crystal  symmetry  system  method  remark  result  measured
SnPtS2Se2  P3m1  neutral Sn-on-S antisite defect (Sn(S)) (site 1 of 2), 24-atom supercell, referenced to the pure elements  optB88-vdW  doubtful: it includes the strain energy of another functional's geometry  defect formation energy 1.8 eV  -
KFeSe2  C2/c  -  DFT-PBEsol  -  calculated maximum bandgap in the neighbourhood of the Fermi energy 0.275 eV; calculated gap between the highest occupied and lowest unoccupied levels 0.275 eV  -
rutile HfO2  -  -  PBE0@PBE  -  calculated band gap 6.6 eV  HfO2 (phase not stated): band gap = 5.68 eV
Zr3SiO8  Cmmm  neutral Zr vacancy (V(Zr)) (site 1 of 2), 24-atom supercell, referenced to the pure elements  WC  doubtful: it includes the strain energy of another functional's geometry  defect formation energy 14.8 eV  -
BiSbSTe2  R3m  -  PET-OMat-S+D3(BJ) (machine-learned potential)  -  VRH shear modulus G 16.79 GPa; isotropic Young's modulus in the Voigt–Reuss–Hill (VRH) scheme 43.87 GPa; elastic stiffness constant C11 67.22 GPa; elastic stiffness constant C12 26.79 GPa; elastic stiffness constant C13 27.82 GPa; elastic stiffness constant C33 46.34 GPa  -
Ni  Fm-3m  Zn substituting for Ni, 1 in 27  DFT-PBEsol  -  ΔE_sub -0.4 eV  -
Sn3Ge5  P-43m  neutral Sn vacancy (V(Sn)), 32-atom cell, Ge-rich growth conditions  optB88-vdW  doubtful: it includes the strain energy of another functional's geometry  defect formation energy 1.4 eV  -
TiW3Al2C2  P-3m1  O at the C position (O(C)) (site 1 of 3), 25% O doping  DFT-PBEsol  -  density of states N(E) averaged over approximately E_F ± 0.4 eV 0.499 states/eV per atom  -
CdCu3S4  P3m1  -  DFT-PBEsol  -  unit cell dimension a 3.688 Å; lattice constant c 12.55 Å  -
HfTiGe2Si2  F222  (110) surface, 8.6-Å-thick slab  DFT-PBEsol  -  density of states N(E) averaged over approximately E_F ± 0.2 eV 0.531 states/eV per atom  -
BaSiN2  Cmce  (001) surface, 3.8 Å film  HSE06@PBE  -  calculated band gap 2.4 eV  bulk BaSiN2 (Cmce): optical gap = 4.1 eV (roughly, at an unstated temperature)
MgZn2O3  Cmc2_1  (100) surface, 4.9-Å-thick slab  WC  doubtful: it includes the strain energy of another functional's geometry  specific surface energy 1.3 J/m2  -
Sn2MoWO10  Pm  -  DFT-r2SCAN  -  enthalpy of formation -1.8 eV/atom  -
willemite-II Si3N4  -  neutral interstitial N (N(i)), periodic cell with 56 atoms  DFT-r2SCAN  -  total spin magnetic moment of the cell 1 μB; largest local magnetic moment (spin contribution) 0.250 μB  -
NaAgSc2Te4  P4/mmm  -  DFT (LDA)  -  density of states N(E) averaged over approximately E_F ± 0.4 eV 0.325 states/eV per atom  -
zinc-blende CdS  F-43m  -  DFT-PBEsol  -  V/N 25 Å^3/atom  volume = 24.81 Å³/atom (diffraction)